1. BaSrTiO4 (100) in No. 107, 7.9 Å thick film: PBEsol calculated direct band gap 2.638 eV
2. hexagonal zinc telluride (10-10) in No. 186, 7.4 Å thick film: PBE0@PBE calculated direct band gap 3.332 eV [experiment: ZnTe (P63mc): band gap 2.3 eV (nanostructure, micro-photoluminescence of single nanowires at room temperature)]
3. ordered Ga0.6Al0.4P0.8As0.2 (010) in No. 8, 7.8 Å thick film: HSE06@PBE calculated direct band gap 2.238 eV
4. ordered W0.5Mo0.5S2 in No. 8: HSE06 calculated direct band gap 2.188 eV [experiment: W0.5Mo0.5S2 (alloy, P63/mmc): smallest direct gap 1.85 eV (photoluminescence)]